Simulation summary

With r2SCAN, we obtain for the (11-20) face of Al2InN2P [P3m1] (thickness t = 5.2 Å) an EA of 4.4 eV.
With LAK, we obtain for Li4NF [I41/a] a conduction-band effective mass of 0.52 m₀.
With PBEsol, we obtain for a Sn-on-In substitution (SnIn) in InF3 [R-3c] (site fraction 1/8) (remark: doubtful) a net spin magnetic moment per cell of 0.393 μ_B and a largest on-site spin moment of 0.110 μ_B.
Calculations on the (001) surface of rock-salt VC [Fm-3m] (12.5 Å film) with PBEsol (remark: doubtful: it includes the strain energy of another functional's geometry) yield a surface energy σ of 1.5 J/m². In experiments on VC (Fm-3m), the mean surface energy is 1.35 J/m².
Calculations on the (110) face of zinc-blende InN (thickness t = 12.5 Å) with TPSS yield an ionisation energy of 5.1 eV.
With r2SCAN, we obtain for the (100) face of Ti2ZrHfO8 [Imm2] (thickness t = 10.1 Å) a surface energy σ of 1.1 J/m².
With PBE+D3(BJ), we obtain for the (11-20) face of Li2Si [R-3m] (thickness t = 6.5 Å) a DOS near E_F (about ±0.2 eV) of 0.239 states/eV per atom.
With LDA, we obtain for a 2D slab of WS2 [P63/mmc] (3-layer) an EA of 4.3 eV. In experiments on WS2 (R3m), the electron affinity is 3.62 eV (film, 1 layer, inverse photoemission with UPS).
With rev-vdW-DF2, we obtain for a 2D slab of SnGeSe4 [P2/m] (layer count 1) an EA of 5.7 eV.
With LAK, we obtain for a sheet of Bi3SbSe2Te4 (remark: doubtful) an EA of 4.1 eV.
With PBE, we obtain for the (010) face of cotunnite-type BaI2 (thickness t = 10.9 Å) a calculated E_gap of 4.1 eV.
With PBE, we obtain for the (110) face of half-Heusler NiMnAs (thickness t = 4.0 Å) a vacuum work function of 4.3 eV.
With Stillinger-Weber (force field), we obtain for Zn3S2Se [Imm2] an average volume per atom of 21 Å³ per atom.
With PBEsol, we obtain for the (110) surface of TiAuAg2 [P4/mmm] (7.1 Å film) a vacuum work function of 4.6 eV.
Calculations on a neutral Ca vacancy (next to 12 Al and 4 Cu) in Ca2CuAl7 [P4mm] (40-atom cell) with PBEsol yield a DOS near E_F (about ±0.4 eV) of 0.305 states/eV per atom.
Calculations on a neutral As vacancy (site 4 of 5) in In2Al3As5 [Cm] (30-atom cell, from the pure elements) with LAK (remark: doubtful: it includes the strain energy of another functional's geometry) yield a defect formation enthalpy ΔH_f of 2.1 eV.